DFT results

SnSe2 (Fd-3m) | SCAN | calculated min. direct gap: 0.729 eV; vs experiment: SnSe2 (P-3m1): smallest direct gap = 1.62 eV (optical measurement)
In₄YN₅ (I4/m, No. 87), biaxially strained by +1.5% in the (001) plane, cell otherwise fixed | mBJ | calculated min. direct gap: 1.587 eV